DFT results

We ran r2SCAN+SOC on ordered PtSi₀.₅Ge₀.₅ (Pmc2₁) and found that its enthalpy of formation is -0.53 eV per atom.
We ran r²SCAN on Zn₄Hf₃SnO₁₂ (P-1) and found that its direction-averaged optical dielectric constant is 4.534 and its static refractive index n(0) averaged over directions is 2.129.
As measured, unstrained V3Si (Pm-3n) has a volume of 13.15 Å³/atom (diffraction). We ran rMS-RPBEl on A15 V3Si (Pm-3n) (+1.6% uniaxial strain along [111]) and found that its V/N is 13.0 Å3/atom.
Experiment gives Nb2O5 (phase not stated) a band gap of 3.4 eV (n-type). When niobia (P-1) (on the lattice of V2O5) is calculated with mBEEF, the calculated energy band gap is 3.20 eV.
We ran HSE on ordered In₀.₄Al₀.₆P (I-4m2) (at 3 GPa) and found that its cell length a is 3.944 angstrom, its c-axis lattice parameter is 27.91 angstrom, its crystal density is 3.562 g/cc, its mean distance to the closest neighbouring atom is 2.401 angstrom, its shortest P nearest-neighbour distance is 2.356 angstrom and its longest P–X distance (X = first-shell neighbor) is 2.503 angstrom.
We ran GGA-PBEsol on SnPb₃S₃Se (Pmmm) (remark: doubtful: the cell and its end members may not have kept one structure) and found that its enthalpy of mixing ΔH_mix from the Pmmm end members Pb₄S₃Se and Sn₄S₃Se is 3.442 meV per atom.
When HfTi2Os3Al6 (Imm2) is calculated with PET-OMat-S (machine-learned potential), the Hill shear modulus is 52.60 GPa, the Young's modulus (Voigt–Reuss–Hill average) is 143.1 GPa, the polycrystalline Poisson's ratio ν (Hill average) is 0.360, the isotropic aggregate VP is 5.107 km s⁻¹, the transverse acoustic velocity vT in polycrystalline form is 2.389 km s⁻¹ and the Debye temperature (elastic) is 323.9 K.
We ran GGA-PBEsol on ZnNiCu (Imma) and found that its calculated energy band gap is 0.00 eV.
We ran GGA-PBEsol on CaOF (C2/m) and found that its K0 is 93 GPa.
When YPdP (P6₃/mmc) (+1% biaxial strain in the (0001) plane) is calculated with HISS, the lowest zone-center optical phonon frequency (negative if imaginary) is 30.34 cm^-1.
When Cs3RbTlBr5 (P1) is calculated with HSE, the V/N is 46.2 Å3/atom.
When CsYS₂ (R-3m) is calculated with r²SCAN, the crystal density is 4.071 g/cc, the mean distance to the closest neighbouring atom is 2.955 angstrom, the cell length a is 4.088 angstrom, the c-axis lattice parameter is 24.18 angstrom and the average of the 6 shortest interatomic distances from the Y site is 2.778 angstrom.
When HfWN (P31m) is calculated with r²SCAN, the V/N is 13.5 Å3/atom.
When Hf₂CSe (R-3m) is calculated with PET-MAD-S 1.6 (machine-learned potential), the enthalpy of formation is -1.28 eV per atom.
We ran GGA-PBEsol on Al₃AsSb₂ (I-4m2) (+3% uniaxial strain along [001]) and found that its calculated energy band gap is 0.80 eV.
When Ti2ZrAl5 (I4/mmm) is calculated with PET-OMAD-S (machine-learned potential), the V/N is 16.4 Å3/atom.
When LaAg5 (F-43m) is calculated with r²SCAN, the lowest zone-center optical phonon frequency (negative if imaginary) is 55.59 cm^-1.
We ran HISS on RhGaS (Pmn2₁) (+2% uniaxial strain along [010]) and found that its V/N is 16.1 Å3/atom.
We ran GGA-PBEsol on LaInF4 (C2/c) and found that its Debye temperature (elastic) is 176.4 K.
When tungsten triselenide (Pm-3m) (+2.4% biaxial strain in the (001) plane) is calculated with PET-OMAD-S (machine-learned potential), the lowest zone-center optical phonon frequency (negative if imaginary) is -73.96 cm^-1.
When ordered ZrTa₀.₅Nb₀.₅Ge (Immm) is calculated with r2SCAN+SOC, the DOS near EF (about ±0.2 eV) is 0.456 states/eV per atom.
When Sc2YN3 (Cmcm) is calculated with PET-OMat-S (machine-learned potential), the V/N is 12.7 Å3/atom.
When IrNiCuAl₃ (P4mm) is calculated with GGA-PBEsol, the K0 is 179 GPa.
When NbZrAg (I4mm) is calculated with optB88-vdW, the DOS near EF (about ±0.2 eV) is 0.911 states/eV per atom and the mean Fermi velocity ⟨vF⟩ is 3.571 10⁵ m/s.